{"formula": "barium copper bismuth telluride BaCuBiTe3", "sg": "P2_1/m, no. 11", "case": "(010) facet, 13.2-Å-thick slab", "xc": "HLE16", "ionization potential [eV]": 5.53}
{"formula": "strontium scandium oxide Sr2Sc2O5", "sg": "C2/m, no. 12", "case": "(010) facet, 8.2-Å-thick slab", "xc": "HSE06", "theoretical bandgap energy [eV]": 4.08}
{"formula": "intermetallic Hf2Ni3CuAl2", "sg": "P3m1, no. 156", "xc": "r2SCAN+SOC", "D(E) averaged from about 0.4 eV below to about 0.4 eV above EF [states/eV per atom]": 0.453}
{"formula": "intermetallic Mg4RhGa", "sg": "I4/mcm, no. 140", "xc": "OFR2", "D(E) averaged from about 0.4 eV below to about 0.4 eV above EF [states/eV per atom]": 0.381}
{"formula": "Rb2MnBr4", "sg": "I4/mmm", "xc": "HSE06", "theoretical maximum bandgap in the neighbourhood of the Fermi energy [eV]": 4.580, "theoretical E_LUMO − E_HOMO [eV]": 4.580, "largest single-site spin moment (m_max) [μB]": 4.617}
{"formula": "Mo3W2S2Se8", "case": "aluminum incorporated on the molybdenum sublattice (Al_Mo) (site 3 of 3) in a sheet, 1 out of 6", "xc": "SCAN+rVV10", "ionization potential [eV]": 5.22}
{"formula": "iridium indium bismuth oxide IrIn2BiO8", "sg": "Cmmm, no. 65", "case": "neutral oxygen self-interstitial (O_i), 24-site supercell", "xc": "vdW-DF", "remark": "not the ground state; doubtful: the moment doesn't fit the electron count, so bands are partly filled on this k-mesh", "net magnetic moment of the simulation cell (spin only) [μB]": 3.346, "largest single-site spin moment (m_max) [μB]": 0.828}
{"formula": "intermetallic Ni6AuAg3In2", "sg": "P3m1, no. 156", "xc": "HSE06", "D(E) averaged from about 0.4 eV below to about 0.4 eV above EF [states/eV per atom]": 0.530}
{"formula": "HfGe3O8", "sg": "P2/m, no. 10", "case": "neutral lithium interstitial (Li_i), 48-site supercell", "xc": "r²SCAN", "largest atomic shift in the host crystal [Å]": 0.230}
{"formula": "vanadium gold sulfide V2AuS4", "sg": "Imm2, no. 44", "case": "(110) facet, 12.3-Å-thick slab", "xc": "HSE12s", "ionization potential [eV]": 5.35}
{"formula": "intermetallic Ni4AgIn", "sg": "F-43m, no. 216", "case": "cobalt incorporated on the nickel sublattice (Co_Ni), 1 out of 16", "xc": "PBEsol+DMFT", "maximum long-time d-shell magnetic moment in the paramagnetic phase [μB]": 1.023, "largest instantaneous d-shell moment m_inst [μB]": 1.655}
{"formula": "intermetallic Rh2Ga5(001) slab", "sg": "C2/c, no. 15", "case": "10.7-Å-thick slab", "xc": "PBEsol", "⟨dNN⟩ [Å]": 2.484, "slab thickness between the outermost nuclei [Å]": 8.961, "smallest interatomic separation [Å]": 2.433}
{"formula": "Tl2RuCl2Br4", "sg": "C2/m", "case": "(110) surface, 17.0 Å film", "xc": "PBEsol", "D(E) averaged from about 0.2 eV below to about 0.2 eV above EF [states/eV per atom]": 0.572, "spin polarization near the Fermi level [%]": -90.22, "largest single-site spin moment (m_max) [μB]": 1.195}
{"formula": "calcium tin oxide Ca2SnO4", "sg": "Pbam, no. 55", "experiment": "a = 5.754, b = 9.702, c = 3.266 Å (diffraction, on the paper's own axes)", "xc": "r²SCAN", "a [Å]": 5.745, "unit-cell parameter b [Å]": 9.713, "unit-cell parameter c [Å]": 3.266}
{"formula": "beta-TaNO", "case": "yttrium incorporated on the tantalum sublattice (Y_Ta), 1 out of 8", "xc": "MS1", "remark": "doubtful: it includes the strain energy of another functional's geometry", "substitutional energy [eV]": 1.46}
{"formula": "tin germanide SnGe", "sg": "P6_3/mmc, no. 194", "case": "(10-11) facet, H-passivated thin film, t = 10.9 Å", "xc": "r²SCAN", "theoretical smallest valence-to-conduction band gap at the same k-point [eV]": 0.797}
{"formula": "Rb2ZrBr6", "sg": "I4/m", "case": "Ba substituting for Rb, 1 in 8", "xc": "optB88-vdW", "net magnetic moment of the simulation cell (spin only) [μB]": 0.999, "largest single-site spin moment (m_max) [μB]": 0.182}
{"formula": "Sc6AsP2Sb3", "sg": "C2/m, no. 12", "case": "neutral antimony antisite on the phosphorus site (Sb_P), 36-site supercell", "xc": "HSE03", "D(E) averaged from about 0.4 eV below to about 0.4 eV above EF [states/eV per atom]": 0.158}
{"formula": "Gd2Si2O7(010) slab", "sg": "P2_1/c, no. 14", "case": "16.5-Å-thick slab", "xc": "vdW-DF2", "largest single-site spin moment (m_max) [μB]": 6.758}
{"formula": "Ti5TaRu6", "sg": "Immm", "case": "(001) surface, 13.0 Å film", "xc": "HISS", "remark": "doubtful: it includes the strain energy of another functional's geometry", "surface energy σ [J/m^2]": 3.08}
{"formula": "cadmium gallium oxide CdGa4O7", "sg": "C2/c, no. 15", "case": "nickel incorporated on the gallium sublattice (Ni_Ga) (site 2 of 2), 1 out of 8", "xc": "HSE06", "remark": "doubtful: it includes the strain energy of another functional's geometry", "substitutional energy [eV]": 3.01}
{"formula": "SnP2O6F2", "sg": "P-3, no. 147", "case": "2D slab, N = 2 layers", "xc": "r2SCAN+D3(BJ)", "ionization potential [eV]": 9.03}
{"formula": "V2FePt6", "sg": "P-62m", "case": "(10-10) surface, 6.4 Å film", "xc": "r2SCAN+rVV10", "remark": "not the ground state", "electron work function [eV]": 5.11}
{"formula": "cadmium oxide CdO", "sg": "I4/mcm, no. 140", "xc": "OFR2", "D(E) averaged from about 0.2 eV below to about 0.2 eV above EF [states/eV per atom]": 0.098}
{"formula": "GeS2", "sg": "I-42d", "case": "Ir substituting for Ge, 1 in 10", "xc": "HSE06", "theoretical E_LUMO − E_HOMO [eV]": 0.671, "net magnetic moment of the simulation cell (spin only) [μB]": 1, "largest single-site spin moment (m_max) [μB]": 0.473}
{"formula": "Ag2CdSnS4", "sg": "Pm", "case": "neutral Ag interstitial, 32-atom cell, from the pure elements", "xc": "PET-MAD-S 1.6 (machine-learned potential)", "ΔEf [eV]": 0.56}
{"formula": "TiMoSn", "sg": "I4/mmm", "xc": "PBEsol", "remark": "without LO-TO splitting", "highest optical phonon frequency at Γ [1/cm]": 270}
{"formula": "Cd4Mg2S3Se3", "sg": "P3m1, no. 156", "case": "neutral selenium vacancy (V_Se) (next to 1 Cd and 3 Mg), 48-atom cell, μi = μi(pure element)", "xc": "r²SCAN", "ΔEf [eV]": 3.85}
{"formula": "Cu2GeSeTe2", "sg": "Imm2", "case": "(010) surface, 12.3 Å film", "xc": "SCAN+rVV10", "electron work function [eV]": 4.86}
{"formula": "K2CsI2Br", "sg": "Cmmm, no. 65", "xc": "HSEsol", "V/N [Å^3/atom]": 46.1}
{"formula": "barium strontium calcium oxide Ba2SrCaO4", "sg": "P2/m, no. 10", "case": "neutral calcium vacancy (V_Ca), 32-site supercell", "xc": "r2SCAN+D4", "theoretical maximum bandgap in the neighbourhood of the Fermi energy [eV]": 2.903, "theoretical E_LUMO − E_HOMO [eV]": 0.000}
{"formula": "intermetallic Pd6AuIn8(0001) slab", "sg": "R-3, no. 148", "case": "11.0-Å-thick slab", "xc": "PET-OMat-S (machine-learned potential)", "surface energy σ [J/m^2]": 0.73}